Computed values

LDA gives AgCa2CuLa2P4 (Cm, No. 8) a computed E_gap of 0.2 eV. PBEsol predicts that B2SeTeZr4 (P-6m2, No. 187) (in the unit cell of Zr4C2TeSe) has a computed E_gap of 0.0 eV. WC gives SrSi2 (P-3m1) a computed E_gap of 0.0 eV. When SrSi2 (P4332) is measured, the band gap is 0.04 eV (polycrystal, electrical transport). HSE06 gives MgSb2 (Pna2_1, No. 33) a computed E_gap of 1.5 eV. AK13 gives MgPb4S5 (R-3m, No. 166) (pressurized to 0.5 GPa) a computed E_gap of 1.5 eV. TASK gives ReO3-type tungstic oxide (+1.2% equibiaxial strain in (111)) a computed E_gap of 1.3 eV. As measured, WO3 (P21/c) has a band gap of 2.7 eV (n-type). HSE06 predicts that Ta2Al (Fmmm) has a computed E_gap of 0.0 eV. Measurements on Ta2Al (P42/mnm) find a band gap of 0 eV (metallic, no gap). DSH gives AlGaN2 (P4/nmm, No. 129) (SL with (m, n) = (2, 2)) a computed E_gap of 3.9 eV. HISS predicts that FePt4Rh (Amm2, No. 38) (in the unit cell of FeRhNi4) has a computed E_gap of 0.0 eV. revTPSS predicts that MgCN2 (magnesium carbodiimide) (R-3m, No. 166) has a computed E_gap of 3.9 eV. r2SCAN gives Al2B (P-3m1, No. 164) a computed E_gap of 0.0 eV. HSE06 predicts that Mo2NbW5 (I4/mmm, No. 139) has a computed E_gap of 0.0 eV. GLLB-SC gives rock-salt BaO (Fm-3m) a computed E_gap of 4.6 eV. When it is measured, the band gap is 4.2 eV (single crystal). r2SCAN+D3(BJ) predicts that IrNiSr2 (R3m, No. 160) has a computed E_gap of 0.0 eV. mBEEF predicts that AsSb3Sc4 (Cmmm, No. 65) has a computed E_gap of 0.0 eV. PBEsol gives NiV5 (P2/m, No. 10) (+1.5% (001) biaxial strain, out-of-plane dimension fixed) (remark: doubtful: it relaxed to a cell whose proportions differ from the given one's by over 8%) a computed E_gap of 0.0 eV. evGW0@r2SCAN gives Ca2GeS4Sn (P2/m, No. 10) (in the unit cell of Ca2SnGeSe4) a computed E_gap of 2.1 eV. HSE06 gives 2H-MoTe2 (P63/mmc) (-1.5% uniaxial strain along [0001]) a computed E_gap of 1.1 eV. Experimentally, unstrained MoTe2 (2H hexagonal, P63/mmc) has a band gap of 0.83 eV. HSE06 gives CsNaSb2Sn2 (P-3m1, No. 164) a computed E_gap of 0.0 eV. DD-RSH-CAM gives Cd2Hg2MgS6Zn (Cm, No. 8) a computed E_gap of 2.3 eV. r2SCAN gives CuInSe4Si (I-4, No. 82) a computed E_gap of 1.4 eV. HSE12+SOC gives diamond-cubic germanium a computed E_gap of 0.8 eV. HISS gives BiIn2P (I-42d, No. 122) (remark: doubtful: the k-mesh, or the interpolation on it, may be too coarse) a computed E_gap of 0.2 eV. HSE06 predicts that Cd3HgSe6Zn2 (P3m1, No. 156) (in the unit cell of Cd3HgZn2S6) has a computed E_gap of 1.5 eV. DD-PBE0 gives B4AsP3 (P-43m) a computed E_gap of 1.8 eV. HSE03 predicts that Al4Cu2Fe (I4/mmm, No. 139) has a computed E_gap of 0.0 eV. N12-SX gives CO2 (carbon dioxide) (C222_1, No. 20) a computed E_gap of 9.4 eV. LDA predicts that AgP2 (silver diphosphide) (P2_1/c, No. 14) (-1% equibiaxial strain in (100)) has a computed E_gap of 0.5 eV. HSE06 gives Li3N (Pm-3m) (+2% uniaxial strain along [001], other dimensions held) a computed E_gap of 1.6 eV. Measurements on unstrained Li3N (P6/mmm) find a band gap of 2.2 eV (300 K). PBEsol+D3(BJ) predicts that In2Al2NP3 (Amm2) (-4.5% biaxial strain in the (001) plane, other dimensions held) has a computed E_gap of 0.0 eV. HSE06 predicts that Ba2O6SeZn (Fm-3m, No. 225) (+2.4% equibiaxial strain in (001)) has a computed E_gap of 1.5 eV. HSE06 predicts that AgCuMo3Ti3 (R3, No. 146) has a computed E_gap of 0.0 eV.